Computed values

DFT (PBEsol) run on GeSe₂ [Fdd2], (100) plane strained biaxially by -1.2% finished: energy relative to the unstrained cell = 1.319 meV/atom, mean in-plane stress, positive in tension = -0.469 GPa
DD-r2SCANH run on PbB₂ZrO₆ [R3̄], pressure: 8 GPa finished: calculated band gap = 6.15 eV
rev-vdW-DF2 run on BN [P6̄m2], uniaxial strain ε = +2% along [11̄00] finished: calculated band gap = 4.20 eV [measured: unstrained BN (P-6m2): optical gap = 6.04 eV (deep-UV cryogenic micro-photoluminescence of the exciton)]
r2SCAN meta-GGA run on Cd2SSe [P3m1] finished: mean electron mass = 0.12 electron masses
DFT (PBEsol) run on Co₃U₂Si [P6₃/mmc], (0001) plane strained biaxially by +3.6% finished: strain normal to the (0001) plane = -2.570 %
HSE06 hybrid DFT run on GaAlPt₂Ca [P4/nmm] finished: density of states within about 0.2 eV of the Fermi level = 0.321 states/eV per atom
DD-r2SCANH run on Cu₂SrBaS₂F₂ [P4mm] finished: calculated band gap = 3.22 eV
PET-OMat-S+D3(BJ) (machine-learned potential) run on HSbSe₂ [C2/m] finished: energy of formation = -0.14 eV per atom